Calculated properties

According to DFT (PBEsol), monoclinic NiPdPt₂Si₄ (space group Pm, #6) (under an applied pressure of 16 GPa) has a calculated band gap of 0.00 eV. According to PBEsol+D3(BJ), In3Ga4AlS8 (space group P3m1) has a calculated band gap of 1.14 eV. According to GW (G0W0 from PBEsol), orthorhombic HInO₂ (space group Pmn2₁, #31) has a calculated band gap of 3.39 eV. Measurements on HInO2 (Pmn21) find an optical gap of 3.7 eV (at an unstated temperature, by diffuse reflectance, on a powder). According to DFT (r2SCAN), cubic SnCoCuAg (space group F-43m, #216) (under an applied pressure of 10 GPa) has a calculated band gap of 0.00 eV. According to DFT (r2SCAN), trigonal WHfN₂ (space group P-3m1, #164) has a calculated band gap of 0.00 eV. At the DFT (LDA) level, rhombohedral ordered In₀.₅Al₀.₅P₀.₅Sb₀.₅ (space group R3m, #160) (+2% (0001) biaxial strain) (remark: doubtful: the result may owe much to the strain of another method's geometry) shows a calculated band gap of 0.00 eV. At the DFT (PBEsol) level, rhombohedral ordered Sn₀.₅Ge₀.₅Se₀.₅Te₀.₅ (space group R3m, #160) (+1.5% (0001) biaxial strain) shows a calculated band gap of 0.20 eV. At the LAK level, trigonal GaInScN₃ (space group P3m1, #156) shows a calculated band gap of 2.31 eV. According to HSEsol, Zn3SeTe2 (space group Cmc21) (+4.5% biaxial strain in the (001) plane) has a calculated band gap of 1.51 eV. At the MS2 level, delafossite ScCuO2 (space group R-3m) shows a calculated band gap of 2.21 eV. In the lab, ScCuO2 (R-3m) shows an optical gap of 3.88 eV (3-layer polytype, powder, UV-vis absorption spectra). According to HSE06@PBE, trigonal Ag₂BaS₂ (space group P-3m1, #164) (+3% equibiaxial strain in (10-10), other strain components zero) has a calculated band gap of 1.82 eV. At the hybrid DFT (HSE06) level, monoclinic TiC₃O₈ (space group C2, #5) shows a calculated band gap of 4.32 eV. According to PBEsol0, trigonal Al₂GaAs₃ (space group P3m1, #156) (using the GaAl₂P₃ cell parameters) has a calculated band gap of 2.57 eV. According to GW (G0W0 from PBE), tetragonal NaLaTi₂O₆ (sodium lanthanum titanate) (space group I-42m, #121) has a calculated band gap of 3.45 eV. According to hybrid DFT (HSE06), spinel magnesium thioaluminate has a calculated band gap of 3.52 eV. When MgAl2S4 (Pnma) is measured, the band gap is 4.33 eV (single crystal, 13 K, optical absorption). According to DFT (r2SCAN), Hf3Nb2 (space group P3m1) has a calculated band gap of 0.00 eV.